Computed values

zinc-blende HfC, neutral C-site vacancy (VC), supercell of 32 atoms, under carbon-rich conditions | SevenNet-l3i5 (machine-learned potential) | formation energy 1.23 eV
Al₆P₄SbAs (space group #8), (010)-oriented surface, slab thickness = 6.0 Å | PBEsol | work function 5.07 eV
Ta (space group #229), (110)-oriented surface, slab thickness = 18.8 Å | PBEsol (remark: doubtful: it includes the strain energy of another functional's geometry) | surface energy 2.59 J/m² [measured: Ta (Im-3m): mean surface energy = 2.5 J/m² (solid-vapor, at the melting point)]
Bi2Te2Se, neutral Bi-on-Te antisite in a sheet, 35-atom cell, from the pure elements | SevenNet-l3i5 (machine-learned potential) | formation energy 0.80 eV
molybdenum telluride MoTe₂, isolated sheet | PBEsol | density of states within about 0.4 eV of the Fermi level 0.308 states/eV per atom
HfTi₂Nb₃C₅N (space group #8) | MACE-MPA-0 (machine-learned potential) | formation energy -0.88 eV per atom
ordered Sn₀.₅Ge₀.₅O₂ (space group #13), neutral H interstitial defect (Hᵢ), 24-atom supercell | PBEsol | calculated widest gap near the Fermi level 1.523 eV | calculated gap between filled and empty levels 0.000 eV
CdSiS₃ (space group #156), isolated sheet, layer number N = 1 | LDA | density of states at the Fermi level 0.314 states/eV per atom
gallium aluminum phosphide GaAl₂P₃ (space group #9), (010)-oriented surface, slab thickness = 17.5 Å | PBE+D3(BJ) | electron affinity 4.44 eV
chalcopyrite AgInSe₂ (space group #122), (110)-oriented surface, slab thickness = 8.6 Å | PBEsol+D3(BJ)-ATM | ionization potential 5.60 eV
WSSe (space group #160), isolated sheet, 4-layer slab | PBE+D3(BJ) (remark: doubtful) | electron affinity 3.27 eV
Au (space group #225), neutral Au vacancy (VAu), 27-atom supercell, elemental reference states | EAM (force field) | formation energy 1.07 eV [measured: Au (fcc, Fm-3m): vacancy formation energy = 0.96 eV]
copper gallium iodide CuGaI₄ (space group #12) | PET-OMat-S+D3(BJ) (machine-learned potential) | volume 30.0 Å³ per atom [measured: CuGaI4 (I-4): volume = 35.91 Å³/atom (diffraction)]
BiSb₃Se₂Te₄ (space group #8), isolated sheet, 2-layer slab | r2SCAN+D4 (remark: doubtful) | electron affinity 4.28 eV
indium aluminum gallium nitride InAl₃Ga₂N₆ (space group #1) | PBEsol | density 5.038 g/cm³ | mean distance to the nearest neighbour 1.919 Å | lattice constant a 5.548 Å | lattice constant b 5.548 Å | lattice constant c 6.089 Å | mean distance from Ga to its 4 nearest neighbours 1.957 Å
niobium tungsten silicide Nb₃WSi₈ (space group #71), neutral Si-site vacancy (VSi) (site 3 of 3), 36-atom supercell, elemental reference states | LDA (remark: doubtful: it includes the strain energy of another functional's geometry) | formation energy 3.59 eV
ordered Sc₃Mg₀.₅Cd₀.₅C (space group #225), In substituting for Mg (InMg), 1/4 substitution | PBEsol (remark: doubtful) | density of states within about 0.4 eV of the Fermi level 0.882 states/eV per atom
ordered In₀.₅Al₀.₅Sb (space group #160) | HSE06@PBE | calculated smallest direct gap 0.775 eV
CdI2-type PdTe₂, (101̄0)-oriented surface, slab thickness = 7.1 Å | PBEsol | density of states within about 0.2 eV of the Fermi level 0.266 states/eV per atom
TaNb2C3 (space group Immm), (001) surface, 14.3 Å film | PBEsol (remark: doubtful: it includes the strain energy of another functional's geometry) | surface energy 3.40 J/m²
ruthenium vanadium oxide RuVO₄ (space group #65), (010)-oriented surface, slab thickness = 13.1 Å | LDA | surface energy 1.03 J/m²
hafnium zirconium titanium nitride HfZrTiN₃ (space group #156), neutral Hf-site vacancy (VHf), 24-atom supercell | optB88-vdW | density of states within about 0.4 eV of the Fermi level 0.323 states/eV per atom
cobalt platinum nickel silicide CoPtNi₂Si₄ (space group #6) | PET-OMat-S (machine-learned potential) | shear modulus (Hill average) 72.91 GPa | Young's modulus (Hill average) 191.9 GPa | Poisson's ratio (Hill average) 0.316
SnPtS₂Se₂ (space group #12) | PBE+D3(BJ) | mean spacing of the layers 5.738 Å
hafnium zirconium sulfide Hf₂ZrS₆ (space group #12), isolated sheet, layer number N = 1 | HSE06@PBE | calculated smallest direct gap 2.260 eV
Sc₄C₃N (space group #221) | MACE-MPA-0 (machine-learned potential) | bulk modulus 154 GPa
lithium sulfide Li₂S (space group #71), Bi substituting for S (BiS), +3.6% biaxial strain in the (110) plane, 1/8 doping | PBE | lattice constant a 4.117 Å | lattice constant b 4.177 Å | lattice constant c 5.907 Å | mean distance from the doped site to its 8 nearest neighbours 2.734 Å | change in volume per atom 3.015 %
chromium iron nickel sulfide CrFeNi₄S₈ (space group #216) | PBE | volume 15.2 Å³ per atom
vanadium niobium tungsten oxide V₂NbWO₈ (space group #44) | PBE (remark: doubtful: it includes the strain energy of another functional's geometry) | formation energy -2.38 eV per atom
indium gallium aluminum nitride InGaAlN₃ (space group #156), neutral In-site vacancy (VIn) (site 2 of 2), 36-atom supercell, elemental reference states | PW91 (remark: doubtful: it includes the strain energy of another functional's geometry) | formation energy 5.18 eV
ordered In₀.₆Ga₀.₄P₀.₄As₀.₆ (space group #160), (112̄0)-oriented surface, slab thickness = 4.2 Å | PBE | ionization potential 5.31 eV
Pb4S2SeTe (space group C2/m), (100) surface, 7.0 Å film | r²SCAN | calculated band gap 0.67 eV